formula & space group & case & method & volume [Å³/atom] & lab value \\
\hline
hexagonal-diamond Ge & P63/mmc & (0001)-plane biaxial strain: +1.2% & GFN1-xTB (tight binding) & 24.8 & unstrained Ge (Fd-3m): volume = 22.64 Å³/atom (298 K, diffraction) \\
trigonal Cd4As2S & P3m1 & (0001)-plane biaxial strain: -3% & PBEsol & 27.4 & - \\
rhombohedral Co3PtSi4 & R3 & - & PBE & 11.8 & - \\
tetragonal ordered Hf0.5Zr0.5GeO4 & I-4 & - & r2SCAN & 10.4 & - \\